perovskite CoRbF₃
functional: DFT-HSE06
spin moment at the Co site: 2.66 Bohr magnetons
expt.: CoRbF3 (phase not stated): ordered moment = 3 μB (for Co, 4.2 K)

α-CuN₃
functional: vdW-DF-cx
calculated minimum vertical gap between the valence and conduction bands: 0.92 eV
expt.: band gap = 4.17 eV

Ga₂SrS₄ (Fddd)
functional: r2SCAN0
atomic volume: 23.5 Å3/atom

beta-GaLiO₂
functional: DFT-HSE06
cell parameter a: 5.416 Å
b lattice parameter: 6.370 Å
c: 5.022 Å
expt.: a = 5.406, b = 6.38, c = 5.013 Å (beta, orthorhombic, Pna2_1 setting, X-ray powder diffraction, on the paper's own axes)

Si
functional: r2SCANh
Debye temperature θD: 666 K
expt.: Debye temperature = 640 K (bulk value)

Ba₆SbB₃S₁₂ (P2₁/c), on the r2SCAN+rVV10 structure
functional: DFT-HSE06
calculated band gap: 3.36 eV

chalcopyrite SnZnP₂
functional: MS2
C33: 111 GPa
C44: 53.9 GPa
C66: 53.6 GPa

Co2FeGa (Fm-3m)
functional: DFT-PBE
formation energy: -0.22 eV atom⁻¹
expt.: formation enthalpy = -103 kJ/mol (give or take 0.027, at 298 K, by direct synthesis calorimetry)

LaSbS2Br2 (P21/c)
functional: BEEF-vdW
cell parameter a: 8.840 Å
b lattice parameter: 9.421 Å
c: 18.438 Å
β angle: 103.59 degrees

alpha-TaBiO₄, on the r2SCAN structure
functional: HISS
calculated minimum vertical gap between the valence and conduction bands: 5.15 eV
expt.: TaBiO4 (P-1): band gap = 3.06 eV (powder, UV-vis diffuse reflectance)

c-Zr₃N₄
functional: DFT-HSE06
formation energy: -1.63 eV atom⁻¹

scheelite SrWO4 (I41/a)
functional: r2SCANh
atomic volume: 14.6 Å3/atom